Computed values

At the PET-OMat-S (machine-learned potential) level, UO3 [P6/mmm] shows a cell volume per atom of 13.7 Å³ per atom. Experiment gives UO3 (Pm-3m) a volume of 17.82 Å³/atom (diffraction).

At the GGA-PBEsol level, Al4B3P3As4 [R3m] (+0.75% uniaxial strain along [0001]) shows a cell volume per atom of 17.9 Å³ per atom.

At the PET-OMat-S (machine-learned potential) level, Cu2SbSn [Cmmm] (remark: doubtful: it relaxed to a cell whose proportions differ from the given one's by over 8%) shows a cell volume per atom of 19.2 Å³ per atom.

At the rVV10 level, C20H14N2S6 [P2_1/c, monoclinic] shows a cell volume per atom of 11.6 Å³ per atom. When it is measured, the volume is 12.11 Å³/atom (271 K, diffraction).

According to PET-MAD-S 1.6 (machine-learned potential), Nb3Al2 [P4/mbm, tetragonal] (at 20 GPa) has a cell volume per atom of 15.3 Å³ per atom.

At the r2SCAN+rVV10 level, WVTe4 [Cmm2, orthorhombic] shows a cell volume per atom of 25.9 Å³ per atom.

At the r2SCAN+D3(BJ) level, Sb2Te3 [P-3m1, trigonal] (+3% uniaxial strain along [1-100]) shows a cell volume per atom of 33.7 Å³ per atom. When unstrained Sb2Te3 (R-3m) is measured, the volume is 31.24 Å³/atom (diffraction).

At the PET-OMAD-S (machine-learned potential) level, ordered Sn0.5Si0.375Ge0.125 [P3m1, trigonal] shows a cell volume per atom of 27.2 Å³ per atom.

According to MACE-MPA-0 (machine-learned potential), orthorhombic CaTiO3 [Pnma] has a cell volume per atom of 11.5 Å³ per atom. Measurements on it find a volume of 11.17 Å³/atom (298 K, diffraction).

According to GGA-PBEsol, NaInSb [P1, triclinic] has a cell volume per atom of 30.4 Å³ per atom.

According to GGA-PBEsol, TiRu7 [Fm-3m, cubic] has a cell volume per atom of 13.5 Å³ per atom.

At the GGA-PBEsol level, LaRhNiSnSb [P4/nmm, tetragonal] (-1% biaxial strain in the (100) plane) shows a cell volume per atom of 19.9 Å³ per atom.

At the GGA-PBEsol level, UZnGa [P6_3/mmc, hexagonal] shows a cell volume per atom of 17.6 Å³ per atom.

According to r2SCAN+D3(BJ), V2Pt3S4Se6 [P3m1, trigonal] (+1.5% biaxial strain in the (0001) plane) has a cell volume per atom of 20.1 Å³ per atom.

According to SevenNet-l3i5 (machine-learned potential), Zr2Pt3Pd3 [Pmmm, orthorhombic] has a cell volume per atom of 16.6 Å³ per atom.

According to r2SCAN+rVV10, Bi2Ga2S3Te3 [R3m, rhombohedral] has a cell volume per atom of 26.4 Å³ per atom.

At the r²SCAN level, NbZrN2 [P-6m2, hexagonal] shows a cell volume per atom of 11.3 Å³ per atom.

According to HSE06+D3, nitronium nitrate (N2O5) [P63/mmc] has a cell volume per atom of 12.0 Å³ per atom. Experiment gives it a volume of 11.89 Å³/atom (diffraction).

According to r²SCAN, Ag2ZnSiSTe3 [Cm, monoclinic] has a cell volume per atom of 27.3 Å³ per atom.

At the SevenNet-0 (machine-learned potential) level, cotunnite HfO2 [Pnma, orthorhombic] shows a cell volume per atom of 10.1 Å³ per atom. In experiments on HfO2 (P21/c), the volume is 11.53 Å³/atom (diffraction).

According to r²SCAN, Ca3CoNb2O9 [P-3m1] has a cell volume per atom of 12.3 Å³ per atom.

According to PET-MAD-S 1.6 (machine-learned potential), CaMgNiGa2 [P4/mmm, tetragonal] (at 3 GPa) has a cell volume per atom of 19.0 Å³ per atom.

According to MACE-MPA-0 (machine-learned potential), Ba2LaSbO6 [Fm-3m, cubic] has a cell volume per atom of 16.7 Å³ per atom.

According to r2SCAN+D3(BJ), β-KrF2 [P4_2/mnm, tetragonal] (at 8 GPa) has a cell volume per atom of 15.7 Å³ per atom.